DFT results

crystal & symmetry & case & theory & remark & computed bandgap energy [eV] & experiment \\
\hline
Mo2WO9 & P-3m1 & - & DFT-PBEsol & doubtful: the gap is so narrow that the bands may be crossed or inverted & 0.10 & - \\
GdPbZn & P63/mmc & - & DFT-PBEsol & - & 0.00 & - \\
As2Cd2ScTa & F222 & with the lattice vectors of ScTaGa2As2 & DFT-PBEsol & - & 0.00 & - \\
IrSi2Zr & Pmc21 & - & DFT (LDA) & - & 0.00 & - \\
cubic K3Sb & Fm-3m & under an applied pressure of 1 GPa & GW (G0W0 from LDA) & - & 2.11 & K3Sb (cubic, Fm-3m): band gap = 1.4 eV (p-type) \\
TaWS2Te2 & Cm & +1% uniaxial strain along [010] & r²SCAN+D3(BJ) & - & 0.00 & - \\
Bi2CoO6Ti & Fm-3m & - & DFT-PBEsol & - & 0.00 & - \\
B4CoMn & Pmm2 & under biaxial strain of +2.4% in the (001) plane, other dimensions fixed & DFT-PBE & - & 0.00 & - \\
Ga7P4As3 & Cm & on the lattice of In7P4As3 & DFT-PBE & - & 0.00 & - \\
SnGeS2 & Pmc21 & on the lattice of PbGeS2 & GW (G0W0 from PBE) & - & 1.43 & - \\
Al2H8Mg & - & freestanding sheet & hybrid DFT (HSE06) & - & 6.01 & - \\
CHfSiTi & R3m & biaxial ε_∥ = +4.5%, (0001) plane & PBE+SOC & - & 0.00 & - \\
Ir3Ge7-type Mo3Sb7 & - & under an applied pressure of 1 GPa & AM05 & - & 0.00 & - \\
Al2Nb & I4/mmm & under an applied pressure of 3 GPa & DFT-PBEsol & - & 0.00 & - \\
NbScSe8Sr4 & C2/m & under an applied pressure of 2 GPa & DFT-PBE & - & 0.00 & - \\
MoReSe4 & P-6m2 & under an applied pressure of 4.5 GPa & MS2 & - & 0.00 & - \\
C6Si5Sn & P3m1 & uniaxially strained by +1.5% along [0001] & DFT-PBEsol & - & 0.59 & - \\
AuBBrN & P3m1 & with the lattice vectors of AuBNCl & rev-vdW-DF2 & - & 0.00 & - \\
BrCdI & - & freestanding sheet & PBE0@PBE & doubtful: the k-points may have missed a band edge, or a crossing of bands & 4.32 & - \\
O2SnSr & P4mm & - & HSE06@PBE & - & 1.33 & - \\
CaGeHgSe3 & P-6 & - & DFT-PBE & - & 0.66 & - \\
AlLaO3 & Imma & - & HSE06@PBE & - & 5.60 & AlLaO3 (R-3c): band gap = 5.6 eV (single crystal, optical measurement) \\
CoFeCTe & Pmn21 & - & DFT-PBEsol & - & 0.00 & - \\
Ru6AgNi & P-6m2 & - & DFT (LDA) & - & 0.00 & - \\